First-principles data

formula & space group & system & theory & remark & mean atomic volume [Å3/atom] & lab value \\
\hline
HgCdAgBSe4 & I-4, #82 & - & PBEsol & - & 23.4 & - \\
GaAlNBi & P3m1, #156 & - & PBEsol & - & 19.0 & - \\
Fe3Co6Ni2Pd4 & P1 & - & PET-OMat-S (machine-learned potential) & - & 12.4 & - \\
ZnAlNSe & R3m & - & optPBE-vdW & - & 16.2 & - \\
HgCd5S5Te & P3m1, #156 & - & MS0 & - & 27.1 & - \\
intermetallic W2Ru5Ir & Amm2, #38 & - & HSE06 & - & 13.9 & - \\
As4Te3 & R-3m, #166 & biaxial ε_∥ = -1.6%, (0001) plane & PET-OMAD-S (machine-learned potential) & doubtful: it relaxed to a cell whose proportions differ from the given one's by over 8% & 24.6 & - \\
CaCuAuGeS4 & C2 & - & r²SCAN & doubtful: it relaxed to a cell whose proportions differ from the given one's by over 8% & 22.0 & - \\
aluminum indium nitride Al9In3N2 & P-3m1, #164 & - & HSE06 & - & 17.5 & - \\
intermetallic Ru9Ni & P-6m2, #187 & - & PET-OMat-S (machine-learned potential) & - & 13.5 & - \\
AlGa2B2N5 & Imm2, #44 & - & MACE-MPA-0+D3(BJ) (machine-learned potential) & - & 8.7 & - \\
molybdenum vanadium rhenium telluride Mo2VReTe8 & Imm2, #44 & biaxial ε_∥ = +2%, (010) plane & rev-vdW-DF2 & - & 25.9 & - \\
PbGe2SSe2 & P3m1, #156 & - & PBEsol & - & 22.9 & - \\
silver copper aluminum selenide AgCuAl2Se4 & Amm2, #38 & - & PBEsol & doubtful: it relaxed to a cell whose proportions differ from the given one's by over 8% & 22.6 & - \\
Ag3AsO4 & P-43n & at 2 GPa & PET-MAD-S 1.6 (machine-learned potential) & - & 14.2 & Ag3AsO4 (P-43n) at ambient pressure: volume 14.31 Å³/atom (diffraction) \\
Ag2In3Sn & C2/m & - & PBEsol & - & 22.0 & - \\
AuS2Br & C222_1, #20 & - & SCAN+rVV10 & - & 25.8 & - \\
magnesium cadmium telluride Mg2Cd5Te7 & R3m, #160 & biaxial ε_∥ = +1.5%, (0001) plane & HSE06 & - & 35.5 & - \\
W3NbSe6Te2 & P-6m2, #187 & - & r2SCAN+D3(BJ) & - & 21.9 & - \\
intermetallic Ni4CoAl5 & P4/mmm, #123 & - & PBEsol & - & 11.6 & - \\
sodium manganese tin selenide Na2MnSnSe4 & I-4, #82 & - & MACE-MPA-0 (machine-learned potential) & doubtful: it relaxed to a cell whose proportions differ from the given one's by over 8% & 30.0 & - \\
C20H46N2O2Zn2 & P-1, #2 & - & r2SCAN+D3(BJ) & doubtful: the cell isn't fully relaxed & 8.1 & volume 8.55 Å³/atom (100 K, diffraction) \\
intermetallic Sc2IrCoGa4 & Amm2, #38 & - & MACE-MPA-0 (machine-learned potential) & - & 16.2 & - \\
Zr4ZnC2Bi & P-6m2 & -1% biaxial strain in the (10-10) plane & PBEsol & - & 17.1 & - \\
W3MoS7Te & P3m1, #156 & - & r2SCAN+D3(BJ) & - & 18.7 & - \\
SeO2Cl2 & Fdd2 & - & r2SCAN+D3(BJ) & - & 22.4 & - \\
V2TaC2 & C2/c & - & r²SCAN & - & 11.1 & - \\
B2 PbS & - & - & HSE06 & - & 23.8 & PbS (Fm-3m): volume 26.06 Å³/atom (250 K, diffraction) \\
hcp Pt & P63/mmc & - & GFN1-xTB (tight binding) & doubtful: it relaxed to a cell whose proportions differ from the given one's by over 8% & 17.6 & Pt (Fm-3m): volume 15.08 Å³/atom (diffraction) \\
intermetallic BaLa2Hg4 & Immm, #71 & - & HSE06 & - & 31.2 & - \\
cesium tungsten iodide Cs2WI6 & Fm-3m, #225 & - & PBEsol & - & 39.4 & - \\
BiBa2O3F & P4/nmm, #129 & - & PBEsol & - & 19.9 & - \\